Calculated properties

1T-hafnium(IV) selenide, two-dimensional structure, 3 layers by PBE+D3(BJ) → ionisation energy 5.44 eV
LiPd₂Tl in I4/mmm, tetragonal, In_{Tl} defect, 1 in 8 by LAK → N(E) within ~0.4 eV of E_F 0.264 states/eV per atom
NbW2MoS8 in P3m1, neutral Nb-on-W antisite (site 1 of 2), 36-atom cell by PBE+D3(BJ) → average outward breathing displacement of the defect's nearest neighbours 0.033 Å, greatest distance moved by any host atom 0.038 Å
calcium dicarbide in I4/mmm, tetragonal, (001)-oriented surface, 15.8 Å film by rVV10 → ionisation energy 6.26 eV
hafnium(IV) oxide, thin (001)-oriented layer, about 8 Å thick, with W for the outermost Hf by PBE → ionisation energy 3.90 eV
lithium gallium disulfide in R3m, rhombohedral by r²SCAN (remark: doubtful: it includes the strain energy of another functional's geometry) → ΔE_f -1.02 eV atom⁻¹
Mg₂SnGeO₆ in R3, rhombohedral by PBE → V/N 10.8 Å³ per atom
beta-gallium monoselenide in P6₃/mmc, hexagonal, two-dimensional structure, 1 layer by optB86b-vdW → electron affinity χ 3.92 eV; vs experimental value: GaSe (phase not stated): electron affinity 3.35 eV
GeSb2Se2Te2 in R3m, sheet, 1 layer by rev-vdW-DF2 (remark: doubtful) → ionisation energy 5.97 eV
millerite (NiS) in R3m, (11-20) surface, 4.7 Å film by MACE-MPA-0 (machine-learned potential) → E_surf 0.62 J/m^2
Fe₂CoPt₂MnNi₂ in C2/m, monoclinic by r²SCAN → N(E) within ~0.4 eV of E_F 0.588 states/eV per atom, spin polarization P close to the Fermi level -49.89 %, maximum spin magnetic moment on a single atom 3.721 Bohr magnetons
Fe₆Al₂C in P4/mmm, tetragonal, Mn_{Fe} defect (14-fold site), 1 in 24 by PBEsol → substitutional energy 0.04 eV
HfSnSe₄ in C2/m, monoclinic, two-dimensional structure, 1 layer by optB86b-vdW → N(E) within ~0.2 eV of E_F 0.198 states/eV per atom
β-gallium sesquioxide, (100)-oriented surface, 18.2 Å film by r²SCAN → electron affinity χ 4.79 eV; vs experimental value: electron affinity 4 eV (single crystal, (100) face, photoemission spectroscopy)
In₃GaSe₃S in P3m1, trigonal, neutral In_{Se} defect (site 3 of 3), 32-atom cell, from the pure elements by r2SCAN+D3(BJ) (remark: doubtful) → defect formation enthalpy ΔH_f 3.09 eV
ordered GeSe₀.₅Te₀.₅ in Cm, monoclinic, (010)-oriented surface, 8.1 Å film by LDA (remark: doubtful: it includes the strain energy of another functional's geometry) → E_surf 0.46 J/m^2